Calculated properties

When SiS₂ [No. 180] is calculated with GLLB-SC, the hole mass (harmonic mean over directions) is 1.070 m_e. We ran r²SCAN+SOC on ordered Cs₀.₅Li₁.₅S [No. 164] (+2% biaxial strain in the (0001) plane) and found that its hole mass (harmonic mean over directions) is 2.853 m_e. When ordered Sn₀.₂₅Si₀.₇₅O₂ [No. 12] (-1% biaxial strain in the (010) plane) is calculated with GLLB-SC, the calculated band gap is 6.2 eV. When SrAl₂PbO₆ [No. 123] (at 4 GPa) is calculated with GGA-PBEsol, the volume is 10 Å³/atom. We ran r²SCAN+rVV10 on a free-standing 2D crystal of PbI₂ and found that its electron affinity is 3.8 eV. We ran HSE on InSe [No. 194] (started as wurtzite) and found that its calculated band gap is 0.0 eV. When InSe (phase not stated) is measured, the band gap is 1.2 eV. We ran PET-OMat-S (machine-learned potential) on PdAg₃Au₂Sn₂ [No. 6] (+0.5% biaxial strain in the (010) plane) and found that its volume is 19 Å³/atom. We ran PET-OMAD-S (machine-learned potential) on CsCl [No. 221] (-4.5% biaxial strain in the (110) plane, other dimensions held) and found that its lowest optical phonon at the zone centre (negative if imaginary) is 102.6 cm⁻¹. We ran WC+SOC on bct Sn [I4/mmm] and found that its density of states within about 0.2 eV of the Fermi level is 0.559 states/eV per atom and its mean Fermi velocity is 14.45 10⁵ m/s. When Ba₃HfTi₂O₉ [No. 25] (+0.8% uniaxial strain along [010]) is calculated with GGA-PBE, the mean electron mass is 0.82 m_e. We ran r²SCAN+D3(BJ)-ATM on Cu₃Ag₃Sn₂ [No. 99] (-4.5% biaxial strain in the (001) plane, other dimensions held) and found that its calculated band gap is 0.0 eV. We ran GGA-PBEsol on AgO [No. 131] (remark: without LO-TO splitting) and found that its top optical phonon is 477 cm-1. We ran Stillinger-Weber (force field) on wurtzite GaN [No. 186] (+3% shear strain between [1-100] and [0001]) and found that its energy relative to the unstrained cell is 3.128 meV/atom and its shear stress is 2.898 GPa. We ran GGA-PBE on HfCo₆Ge₆ [No. 191] (-1.6% uniaxial strain along [1-100]) and found that its volume is 13 Å³/atom. When LiSrGaP₂ [No. 119] (+2% uniaxial strain along [110]) is calculated with WC (remark: without LO-TO splitting), the top optical phonon is 444 cm-1. We ran SevenNet-0 (machine-learned potential) on PdNi3Ge4 [Pm] (+1% uniaxial strain along [010]) and found that its volume is 14 Å³/atom. We ran GW (G0W0 from PBE) on ordered In₀.₅Al₀.₅P [No. 115] (-1.5% biaxial strain in the (001) plane, other dimensions held) and found that its calculated band gap is 2.2 eV. As measured, In0.5Al0.5P (zincblende random alloy, F-43m) has a smallest direct gap of 2.6 eV (film, low-temperature optical absorption). When ScSi2TaO8 [I-4] is calculated with MACE-MPA-0 (machine-learned potential), the volume is 10 Å³/atom. When ordered Hf₀.₆Zr₀.₄N [No. 166] is calculated with r²SCAN (remark: doubtful: it includes the strain energy of another functional's geometry), the energy of formation is -2.0 eV/atom. We ran PBE+D3(BJ) on Ga2TeSe [P-6m2] (-3% biaxial strain in the (0001) plane, other dimensions held) and found that its calculated band gap is 0.5 eV. In the lab, GaTe0.5Se0.5 (alloy, monoclinic, C2/m) shows a band gap of 1.8 eV (nanostructure, photoluminescence). We ran GGA-PBE on InScMn₂O₆ [No. 164] (spins ferromagnetic) and found that its density of states within about 0.2 eV of the Fermi level is 0.152 states/eV per atom, its spin polarisation near the Fermi level is 17.10 % and its largest spin moment on one atom is 3.825 μB. When HfWSe₅ [No. 107] is calculated with GGA-PBE, the lattice constant a is 6.844 Å, the lattice constant c is 12.16 Å, the density is 4.416 g/cm³, the mean distance to the nearest neighbour is 2.421 Å, the shortest distance from W to its first shell of neighbours is 2.351 Å and the longest distance from W to its first shell of neighbours is 2.438 Å. When KInBr2 [P-3m1] is calculated with GGA-PBEsol, the energy of formation is -1.2 eV/atom. When NaCuS [No. 129] (on the lattice of NaCuSe) is calculated with GGA-PBEsol, the elastic constant C44 is 23.10 GPa, the Poisson's ratio (Hill average) is 0.186, the longitudinal speed of sound in a polycrystal is 3.409 km/s, the transverse speed of sound in a polycrystal is 2.118 km/s and the elastic Debye temperature is 263.2 K.